With r2SCAN+D3(BJ), we obtain for VClBr3 (Pmn21) a lowest optical phonon at the zone centre (negative if imaginary) of -295.9 cm⁻¹.
Calculations on Ag<sub>2</sub>GaBO<sub>4</sub> (No. 82) with DFT (LDA) yield a lowest optical phonon at the zone centre (negative if imaginary) of 55.06 cm⁻¹.
With DFT-HSE06, we obtain for MgSc<sub>2</sub>Hf (No. 123) a lowest optical phonon at the zone centre (negative if imaginary) of 138.4 cm⁻¹.
With PET-OMAD-S (machine-learned potential), we obtain for Ga3AlPBi3 (Pmm2) a lowest optical phonon at the zone centre (negative if imaginary) of 29.94 cm⁻¹.
With PET-OMAD-S (machine-learned potential), we obtain for WTi<sub>2</sub>Ru<sub>5</sub> (No. 42) a lowest optical phonon at the zone centre (negative if imaginary) of 54.43 cm⁻¹.
With rVV10, we obtain for W<sub>2</sub>SeS<sub>2</sub>Te (No. 8) (+1% uniaxial strain along [001]) a lowest optical phonon at the zone centre (negative if imaginary) of 19.89 cm⁻¹.
With r2SCAN+D3(BJ), we obtain for AlGaSnI<sub>6</sub> (No. 146) a lowest optical phonon at the zone centre (negative if imaginary) of 22.50 cm⁻¹.
Calculations on InGa<sub>4</sub>P<sub>2</sub>As<sub>3</sub> (No. 160) (at 3 GPa) with DFT-HSE06 yield a lowest optical phonon at the zone centre (negative if imaginary) of 43.33 cm⁻¹.
With PET-OMAD-S (machine-learned potential), we obtain for Ca2Ga3Si (Cm) a lowest optical phonon at the zone centre (negative if imaginary) of 95.50 cm⁻¹.
Calculations on TiW<sub>2</sub>Ru<sub>5</sub>Al<sub>2</sub> (No. 123) with DFT-PBEsol yield a lowest optical phonon at the zone centre (negative if imaginary) of 61.37 cm⁻¹.
With HSE06+D3, we obtain for YAlCl6 (C2) a lowest optical phonon at the zone centre (negative if imaginary) of 56.19 cm⁻¹.
With DFT-r2SCAN, we obtain for TiNbPtAl<sub>3</sub> (No. 38) a lowest optical phonon at the zone centre (negative if imaginary) of 119.4 cm⁻¹.
With PET-OMat-S (machine-learned potential), we obtain for CuTl<sub>2</sub>PS<sub>2</sub> (No. 119) (remark: metallic, and in good metals electrons carry most of the heat; the lattice part leaves out scattering by electrons, so may be too high) a lowest optical phonon at the zone centre (negative if imaginary) of 33.62 cm⁻¹, a mean lattice thermal conductivity at 300 K of 4.518 W/(m K), a lattice thermal conductivity across the c axis at 300 K of 5.273 W/(m K), a lattice thermal conductivity along the c axis at 300 K of 3.009 W/(m K) and a mean lattice thermal conductivity at 300 K with a single isotope of each element of 4.534 W/(m K).
Calculations on nickel phosphorus triselenide (NiPSe<sub>3</sub>) (No. 12) (+3.6% biaxial strain in the (001) plane, other dimensions held) with rVV10 (remark: not the ground state) yield a lowest optical phonon at the zone centre (negative if imaginary) of 64.54 cm⁻¹.
Calculations on monoclinic nickel tungstate (+0.75% biaxial strain in the (010) plane) with DFT-r2SCAN (remark: not the ground state) yield a lowest optical phonon at the zone centre (negative if imaginary) of 94.20 cm⁻¹.
With DFT-PBEsol, we obtain for YLaRu<sub>2</sub>Sn<sub>2</sub> (No. 99) a lowest optical phonon at the zone centre (negative if imaginary) of 83.13 cm⁻¹, a resistivity from phonons at 300 K (in the basal plane) of 61.83 μΩ cm, a resistivity from phonons at 300 K (along c) of 70.66 μΩ cm, an electron-phonon coupling constant λ of 0.389 and an electrons' mean free path at 300 K of 3.748 nm.
With DFT (LDA), we obtain for CuSn<sub>2</sub> (No. 225) a lowest optical phonon at the zone centre (negative if imaginary) of 119.4 cm⁻¹.
Calculations on CuInSn (No. 46) with DFT-PBEsol yield a lowest optical phonon at the zone centre (negative if imaginary) of 74.45 cm⁻¹.
With DFT-r2SCAN, we obtain for Nb3Zn2In (P4/mmm) (on the lattice of Hf3Zn2In) a lowest optical phonon at the zone centre (negative if imaginary) of 74.76 cm⁻¹.
Calculations on Ga<sub>3</sub>YN<sub>4</sub> (No. 160) with DFT-PBEsol yield a lowest optical phonon at the zone centre (negative if imaginary) of 41.25 cm⁻¹, a mean electronic relative permittivity of 6.999 and a long-wavelength refractive index (mean over directions) of 2.646.
With DFT-PBEsol, we obtain for CsTlCaBrI<sub>3</sub> (No. 44) a lowest optical phonon at the zone centre (negative if imaginary) of -35.12 cm⁻¹, a mean electronic relative permittivity of 3.864 and a long-wavelength refractive index (mean over directions) of 1.966.
With DFT (LDA), we obtain for Rb<sub>2</sub>PbSe<sub>2</sub>O<sub>8</sub> (No. 166) a lowest optical phonon at the zone centre (negative if imaginary) of -29.66 cm⁻¹.
Calculations on TaW<sub>2</sub>Mo<sub>3</sub> (No. 123) with DFT-PBEsol yield a lowest optical phonon at the zone centre (negative if imaginary) of 95.00 cm⁻¹, a resistivity from phonons at 300 K (in the basal plane) of 4.482 μΩ cm, a resistivity from phonons at 300 K (along c) of 5.013 μΩ cm, an electron-phonon coupling constant λ of 0.243 and an electrons' mean free path at 300 K of 19.09 nm.
With vdW-DF2, we obtain for TaPd<sub>2</sub>Ni (No. 123) (-3.6% biaxial strain in the (001) plane, other dimensions held) a lowest optical phonon at the zone centre (negative if imaginary) of 103.9 cm⁻¹.
Calculations on YWO<sub>4</sub> (No. 65) with PET-OMAD-S (machine-learned potential) yield a lowest optical phonon at the zone centre (negative if imaginary) of 51.08 cm⁻¹.
With DFT-HSE06, we obtain for In3AlAs2Bi2 (P3m1) a lowest optical phonon at the zone centre (negative if imaginary) of 20.17 cm⁻¹.
With DFT-PBEsol, we obtain for LaAlSn<sub>2</sub> (No. 164) a lowest optical phonon at the zone centre (negative if imaginary) of 52.98 cm⁻¹, a resistivity from phonons at 300 K (in the basal plane) of 67.50 μΩ cm, a resistivity from phonons at 300 K (along c) of 154.1 μΩ cm, an electron-phonon coupling constant λ of 0.720 and an electrons' mean free path at 300 K of 3.602 nm.
With PET-OMat-S (machine-learned potential), we obtain for GaIn<sub>4</sub>As<sub>3</sub>Sb<sub>2</sub> (No. 160) a lowest optical phonon at the zone centre (negative if imaginary) of 26.13 cm⁻¹.
Calculations on TaWGeSi<sub>3</sub> (No. 99) (+0.8% biaxial strain in the (100) plane) with DFT-r2SCAN yield a lowest optical phonon at the zone centre (negative if imaginary) of 136.6 cm⁻¹.
With PET-OMat-S (machine-learned potential), we obtain for Mg<sub>3</sub>Cd<sub>5</sub>S<sub>5</sub>Te<sub>3</sub> (No. 156) a lowest optical phonon at the zone centre (negative if imaginary) of 13.87 cm⁻¹, a mean lattice thermal conductivity at 300 K of 2.365 W/(m K), a lattice thermal conductivity across the c axis at 300 K of 3.023 W/(m K), a lattice thermal conductivity along the c axis at 300 K of 1.048 W/(m K) and a mean lattice thermal conductivity at 300 K with a single isotope of each element of 2.411 W/(m K).
Calculations on SrCdOTe (No. 186) with HISS yield a lowest optical phonon at the zone centre (negative if imaginary) of 37.56 cm⁻¹.
Calculations on tetragonal cadmium diphosphide with DFT-PBEsol yield a lowest optical phonon at the zone centre (negative if imaginary) of 38.85 cm⁻¹, a mean electronic relative permittivity of 10.20 and a long-wavelength refractive index (mean over directions) of 3.193. Measurements on it find a refractive index of 3.422 (single crystal, at 632.8 nm, in the basal plane, 293 K). Measurements on CdP2 (tetragonal) find an electronic permittivity of 7.7 (single crystal, along c, 300 K, infrared reflectivity oscillator fit).